Simulation summary

Compound, Space group, Case, measured, Functional, Remark, Highest zone-center phonon frequency [cm⁻¹]
CrNO4, Cmcm, -, -, SevenNet-0 (machine-learned potential), doubtful: it relaxed to a cell whose proportions differ from the given one's by over 8%; without LO-TO splitting, 1491
GaYSc3N5, R3m, -, -, PET-MAD-S 1.6 (machine-learned potential), without LO-TO splitting, 661
cubic perovskite silver tantalate, -, "(001) biaxial strain, ε = -2%", -, PBEsol, without LO-TO splitting, 649
Ga3InSe3S, P3m1, "+2% (0001) biaxial strain, out-of-plane dimension fixed", -, PET-OMat-S+D3(BJ) (machine-learned potential), without LO-TO splitting, 298
half-Heusler SnAuSc, -, -, -, CHGNet 0.3.0+D3(BJ) (machine-learned potential), without LO-TO splitting, 128
FeLaO2S, P4/mmm, -, -, PET-OMat-S (machine-learned potential), without LO-TO splitting, 444
zirconia, P42/nmc, "(001) biaxial strain, ε = +1.2%", "unstrained ZrO2 (tetragonal, P42/nmc): highest zone-centre phonon 648 cm⁻¹ (powder, Raman spectroscopy)", PBE, without LO-TO splitting, 607
ScInN2, R-3m, +1% biaxial strain in the (0001) plane, -, PBE, without LO-TO splitting, 582
antiperovskite Cr3GaN, Pm-3m, -, -, PBE, without LO-TO splitting, 647
ordered GaSe0.5S0.5, -, freestanding sheet, -, CHGNet 0.3.0 (machine-learned potential), without LO-TO splitting, 243
ordered SnS1.5Se0.5, Cm, "(100) biaxial strain, ε = -0.75%", -, PBE+D3(BJ), without LO-TO splitting, 324
2H-SiC, P63mc, "+1.5% biaxial strain in the (0001) plane, other dimensions held", "unstrained SiC (3C (zinc blende), F-43m): highest zone-centre phonon 797.5 cm⁻¹ (292 K, FTIR reflectance)", Vashishta (force field), without LO-TO splitting, 972